r2SCAN+D3(BJ)-ATM run on BaLa2TiO6 (C2/m) finished: average volume per atom = 15.4 A^3/atom
DFT (r2SCAN) run on Ag2PbGeCl6 (R3) finished: average volume per atom = 27.8 A^3/atom
DFT (PBEsol) run on Ti5Al2 (C2/m), at p = 6 GPa finished: average volume per atom = 15.4 A^3/atom
DFT (r2SCAN) run on V3N (P6322) finished: average volume per atom = 11.4 A^3/atom
rVV10 run on Bi2OSe2 (C2/m) finished: average volume per atom = 26.2 A^3/atom
rVV10 run on TaSn3S5TeSe2 (Pm) finished: average volume per atom = 25.7 A^3/atom
PET-OMat-S (machine-learned potential) run on KCaI2Br (P1) finished: average volume per atom = 43.8 A^3/atom
DFT (PBEsol) run on NiAs-type MgTe (P6_3/mmc), ε_biax = +1.5% in the (0001) plane finished: average volume per atom = 26.3 A^3/atom [expt.: unstrained MgTe (P63mc): volume 32.42 Å³/atom (diffraction)]